When Ag2CdSiTe2S2 in C2 is calculated with HSE06, the theoretical direct gap E_g^dir is 1.64 eV.

When tetragonal Zr2HfN4 in I-42d, tetragonal is calculated with HSE06, the theoretical direct gap E_g^dir is 1.64 eV and the theoretical band gap with SOC is 1.59 eV.

When rocksalt magnesium selenide is calculated with HSE06, the theoretical direct gap E_g^dir is 3.61 eV. Experiment gives MgSe (zinc blende, F-43m) a band gap of 4.05 eV (300 K).

We ran HSE06 on tetragonal Sc2La2BaO7 in I4/mmm, tetragonal and found that its theoretical direct gap E_g^dir is 5.05 eV and its theoretical band gap with SOC is 4.91 eV.

When triclinic strontium lithium nitridoaluminate in P-1, triclinic is calculated with r2SCAN, the theoretical direct gap E_g^dir is 3.65 eV.

When β-Ga2Se3 in Cc is calculated with r²SCANh, the theoretical direct gap E_g^dir is 2.21 eV, the volumetric mass density is 4.98 g cm⁻³ and the ΔE vs. competing phases is -22 meV per atom. Experimentally, it has a band gap of 1.98 eV (β, 300 K, electrical).

We ran HSE06 on monoclinic Zn2HgSe3 in Cc, monoclinic and found that its theoretical direct gap E_g^dir is 1.43 eV.

When monoclinic VCrLaCaO6 in Pc, monoclinic is calculated with HSE06, the theoretical direct gap E_g^dir is 2.81 eV.

We ran HSE06 on tetragonal HgNa2SiTe4 in I-42m, tetragonal and found that its theoretical direct gap E_g^dir is 0.87 eV and its theoretical band gap with SOC is 0.74 eV.

We ran HSE06 on cubic barium fluoride in Fm-3m, cubic and found that its theoretical direct gap E_g^dir is 8.95 eV and its theoretical band gap with SOC is 8.81 eV. Measurements on it find a smallest direct gap of 11.0 eV (far-UV reflectance) and a band gap of 10.6 eV (probably a direct gap, at 298 K, by two-photon absorption).

We ran HSE06 on orthorhombic Cd3Se2S in Cmc21, orthorhombic and found that its theoretical direct gap E_g^dir is 1.78 eV and its theoretical band gap with SOC is 1.69 eV.

We ran HSE06 on spinel SnInCuS4 in Imma, orthorhombic and found that its theoretical direct gap E_g^dir is 1.52 eV and its theoretical band gap with SOC is 1.32 eV. Measurements on SnInCuS4 (I-4) find a band gap of 1.4 eV (nanostructure, UV-vis absorption). Measurements on SnInCuS4 (alloy, Fd-3m) find a band gap of 1.58 eV (80 K, photoluminescence).